1. orthorhombic ZnGeN2 [Pna21], +1.5% shear strain between [001] and [010]: HSE06@PBE computed E_g (direct) 3.263 eV; vs expt.: unstrained ZnGeN2 (beta-NaFeO2-type orthorhombic, Pna21): band gap 3.4 eV (powder, UV-vis diffuse reflectance)
2. ordered Sn0.5Ge0.5O2 [P2_1/c, monoclinic], (100) biaxial strain, ε = +1.5%: PET-OMat-S (machine-learned potential) mean atomic volume 11.4 Å³ per atom